Computed values

crystal	symmetry	case	method	computed band-gap energy [eV]	observed
Pb2SrS3	Immm, #71	-	SOGGA11	1.22	-
Hg2Mg4SeTe5	P3m1	-1.6% uniaxial strain along [11-20]	r2SCANh	0.72	-
SrCa2O3	P-3m1, #164	3 GPa	DSH	6.67	-
lithium rubidium molybdate	I-4, #82	-	HSE06	6.07	-
Ge2Si3C3	P3m1	+4.5% shear strain between [11-20] and [1-100]	HSE06	0.00	-
wurtzite boron monophosphide	-	+1.5% equibiaxial strain in (10-10)	r2SCAN0	2.51	unstrained BP (adamantine, F-43m): band gap 2.0 eV (300 K)
TiSi2C3	P3m1, #156	-	SCAN	1.12	-
Y3LuO8	Cm	-	HSE06	5.83	-
Cs2AuP	Cmcm, #63	-	HSE06	1.39	-
Ni5SbTe2	I4/mmm, #139	2 GPa	rev-vdW-DF2	0.00	-
BeTe	F-43m	-1.5% uniaxial strain along [001]	LDA	1.77	unstrained BeTe (F-43m): band gap 2.8 eV
Sc2GaAl2N5	R-3m, #166	at the lattice parameters of Sc2InAl2N5	r2SCAN0	2.78	-
PtCoO2	R-3m, #166	-	HISS	0.00	band gap 0 eV (delafossite 3R, metallic, no gap)
BaWSe4	I4_1/a, #88	-	GW (G0W0 from r2SCAN)	2.14	-
ScGe2GaSe5	P3m1, #156	-	HSE12s	0.00	-
Fe3Co4Ga	P4/mmm, #123	-	HISS	0.00	-